| formula | space group | theory | calculated band gap [eV] | experiment |
|---|---|---|---|---|
| RbO | Immm, No. 71 | r2SCAN meta-GGA | 2.28 | - |
| Ba₂CaWO₆ | I4/m, No. 87 | vdW-DF2 | 2.64 | band gap 3.6 eV (powder, diffuse reflectance) |